DFT results

Crystal & Symmetry & Case & Functional & Remark & Result & expt. \\
\hline
InSn₄Bi & C2/m & - & r2SCAN & - & ΔH_f 0.19 eV per atom & - \\
CuTe & P3m1 & - & r2SCAN+rVV10 & - & ΔH_f -0.02 eV per atom & CuTe (Pmmn): formation enthalpy -23.5 kJ/mol (give or take 0.016, at 298 K, from the electromotive force of cells) \\
(101̄3) LiHf₂ZrRu₂Ir₃Al₂Si surface & P3m1 & - & r2SCAN & may be polar & surface energy γ 2.28 J/m² & - \\
(31̄2̄4) BaMo₆O₁₂ surface & R3̄ & - & r2SCAN & - & E_vac − E_F 4.14 eV & - \\
beta-In₂Se₃ & R3̄m & - & r2SCAN & - & density ρ 5.84 g/cm^3; energy above the lowest-energy combination of other phases 34 meV per atom; atomisation energy per atom 3.13 eV per atom & In2Se3 (orthorhombic): density 5.67 g/cm³; In2Se3 (phase not stated): cohesive energy 3.05 eV per atom (heats of formation) \\
B1 HfN & - & dilute Cu solute & r2SCAN & - & copper heat of solution 2.11 eV; solution energy of Cu at the solubility limit 2.11 eV; relaxation volume of the Cu solute -0.7 Å^3; heat of solution at saturation minus that from the element 0.00 eV & - \\
(110) HP-clinoenstatite MgSiO₃ surface & - & - & r2SCAN & - & surface energy γ 1.10 J/m² & - \\
Zr3TiC4 & C2/m & dilute Cu solute & r2SCAN & - & copper heat of solution 1.28 eV; solution energy of Cu at the solubility limit 1.28 eV; relaxation volume of the Cu solute 10.1 Å^3; heat of solution at saturation minus that from the element 0.00 eV & - \\
Ca3Be4P4F2 & I4/mmm & carriers: holes & HSE06 with spin-orbit coupling where it matters, averaged at 300 K, over all directions & - & ⟨m_h*⟩ (HSE06) 0.55 m0 & - \\
La₂UO₆ & Cc & - & r2SCAN & - & ΔH_f -3.64 eV per atom & - \\
PrOsSi & I41md & - & r2SCAN & - & K_0 124 GPa & - \\
CuCoTe₂ & P3m1 & - & r2SCAN+rVV10 & - & density ρ 7.44 g/cm^3; atomisation energy per atom 3.48 eV per atom; density of states at the Fermi energy 0.488 per eV per atom & - \\
HfZr₂Ni₂ & C2/m & - & r2SCAN & - & magnetization M 0.00 Bohr magnetons per atom & - \\
Sc₂Hf₂GaC₃ & R3̄m & - & r2SCAN & - & ΔH_f -0.86 eV per atom & - \\
InV₂O₅ & Cmcm & - & r2SCAN & the magnetic order is undecided & magnetization M 0.38 Bohr magnetons per atom & - \\
ThAgPO & P4/nmm & - & r2SCAN & - & rigidity modulus 66 GPa; Young's modulus (Y) 168 GPa & - \\
CuMgZnInTe₄ & I4̄ & - & r2SCAN+rVV10 & - & ΔH_f -0.54 eV per atom & - \\
ZnInO(PO₄) & Pnnm & - & HSE06 & - & calculated band gap 3.99 eV & - \\
Ti₃MoAl₂ & P3̄m1 & - & r2SCAN & - & K_0 146 GPa & - \\
LiSrAl₂N₃ & P6₃/mmc & - & r2SCAN & - & atomic volume 11.8 Å³ per atom & - \\
(303̄1) Pd₃Ga surface & P6₃/mmc & - & r2SCAN & - & E_vac − E_F 4.78 eV & - \\
InV₂O₄ & I4₁/amd & - & r2SCAN & - & atomic volume 11.7 Å³ per atom & - \\
Mg26SiTe27 & R3m & - & r2SCAN & - & atomic volume 33.6 Å³ per atom & - \\
Be₂HfZrTe₂ & P3̄m1 & - & r2SCAN+rVV10 & - & density ρ 8.28 g/cm^3; energy above the lowest-energy combination of other phases 918 meV per atom; atomisation energy per atom 4.05 eV per atom; density of states at the Fermi energy 0.62 per eV per atom & - \\